When ZrTa2N (P4/nmm) is calculated with vdW-DF2, the mean atomic volume is 16.4 Å^3/atom.
We ran M06 on BaAgP (P-6m2) and found that its computed energy band gap is 1.38 eV.
When TiSn2Se6 (C2/m) is calculated with DFT (r2SCAN) (remark: doubtful: it includes the strain energy of another functional's geometry), the enthalpy of formation is -0.67 eV/atom.
We ran DFT (LDA) on orthorhombic silicon disulfide (remark: doubtful: it relaxed to a cell whose proportions differ from the given one's by over 8%) and found that its mean atomic volume is 22.5 Å^3/atom. As measured, SiS2 (Ibam) has a volume of 24.96 Å³/atom (diffraction).
When HgP2 (Pna21) is calculated with hybrid DFT (HSE06), the computed smallest direct gap is 2.086 eV.
When hR24-tungsten triboride (R-3m) is calculated with DFT (PBEsol), the elastic stiffness constant C33 is 476.0 GPa, the elastic stiffness constant C44 is 278.1 GPa, the ν (Hill average) is 0.177, the v_L (polycrystal) is 7.991 km/s, the polycrystalline shear wave velocity is 5.005 km/s and the Debye temperature Θ_D from the average sound velocity is 786.4 K.
When MgTlBi (F-43m) is calculated with TM, the computed energy band gap is 0.35 eV.
When Ta2W3CN4 (P3m1) is calculated with DFT (LDA), the mean atomic volume is 10.2 Å^3/atom.
We ran PET-MAD-S 1.6 (machine-learned potential) on CaYIr2Ga (Imm2) (+1.5% shear strain between [001] and [100]) (remark: without LO-TO splitting) and found that its highest phonon wavenumber at q = 0 (without LO–TO splitting) is 229 cm⁻¹.
We ran SevenNet-0 (machine-learned potential) on BaAg2SiTe3Se (Cm) and found that its mean atomic volume is 31.4 Å^3/atom.
We ran DFT (PBEsol) on Sr3Ga4 (Immm) and found that its enthalpy of formation is -0.46 eV/atom.
When Zr3IrCoNiAl3 (P-6) is calculated with DFT (PBEsol), the bulk modulus K is 161 GPa.
We ran MACE-MPA-0 (machine-learned potential) on Sc2Zr2Cu (I4/mmm) and found that its Hill shear modulus is 35.26 GPa, its Hill-averaged Young's modulus is 90.04 GPa, its elastic stiffness constant C11 is 125.9 GPa, its elastic stiffness constant C12 is 30.26 GPa, its elastic stiffness constant C13 is 50.53 GPa and its elastic stiffness constant C33 is 91.98 GPa.
We ran rev-vdW-DF2 on GeS2 (Pa-3) and found that its enthalpy of formation is -0.08 eV/atom. As measured, GeS2 (P21/c) has a formation enthalpy of -125 kJ/mol (at 298 K, by fluorine bomb calorimetry).
We ran WC on BeCdSi2As4 (I-4) (-0.75% [001] uniaxial strain) and found that its E_strain is 0.289 meV/atom and its axial stress under uniaxial loading (tensile positive) is -0.567 GPa.
We ran DFT (r2SCAN) on Co2HfGa (P4/mmm) (-1.5% biaxial strain parallel to (001)) (remark: without LO-TO splitting) and found that its highest phonon wavenumber at q = 0 (without LO–TO splitting) is 251 cm⁻¹.